crystal	symmetry	system	method	result	lab value
lautite (CuAsS)	-	(110) slab, slab thickness = 7.1 Å	vdW-DF3-opt2	work function 4.95 eV	-
TlSbF6	C2/m	-	HSE	calculated band gap 5.45 eV	-
Ti2Cl3I3	P-62m	-	DD-PBE0	calculated widest gap near the Fermi level 1.873 eV; calculated gap between filled and empty levels 1.873 eV	-
Ca3 S8 Sn1 Sr3	#166	-	r2SCAN+SOC	calculated widest gap near the Fermi level 1.480 eV; calculated gap between filled and empty levels 1.480 eV	-
Mn1 Te8 Ti1	#89	-	PET-OMat-S (machine-learned potential)	energy of formation -0.21 eV per atom	-
rutile TiO2	P42/mnm	-	r²SCAN	elastic constant C44 128.0 GPa; Poisson's ratio (Hill average) 0.282; longitudinal speed of sound in a polycrystal 9.634 km/s; transverse speed of sound in a polycrystal 5.307 km/s; elastic Debye temperature 806.7 K	C44 124 GPa, Poisson's ratio 0.28 (rutile), longitudinal speed of sound 9.21 km/s (rutile, isotropic polycrystalline average), transverse speed of sound 5.15 km/s (rutile, polycrystal), Debye temperature 760 K (rutile)
inverse Heusler Mn2CoSi	-	-	PET-OMat-S (machine-learned potential)	volume 11.1 Å³ per atom	-
D024 TiPt3	P63/mmc	Co substituting for Pt (site 2 of 2), 1 in 24	GGA-PBEsol	lattice constant a 5.503 Å; lattice constant c 8.958 Å; mean distance from the doped site to its 12 nearest neighbours 2.714 Å; change in volume per atom -0.948 %	-
ZnMoF6	C2/m	-	rVV10	net moment 0.25 μB per atom	-
La2ZnCrO6	R-3	-	r²SCAN	largest spin moment on one atom 1.829 μB	-
Ge5 La8 Sb1	#82	neutral La monovacancy (V_La) (9-fold site), pure-element reservoirs, 28-atom supercell	r²SCAN	defect formation energy 2.66 eV	-
Co3 Ni1 Rh2	#156	-	SevenNet-0 (machine-learned potential)	elastic constant C44 59.27 GPa; Poisson's ratio (Hill average) 0.370; longitudinal speed of sound in a polycrystal 5.849 km/s; transverse speed of sound in a polycrystal 2.656 km/s; elastic Debye temperature 387.4 K	-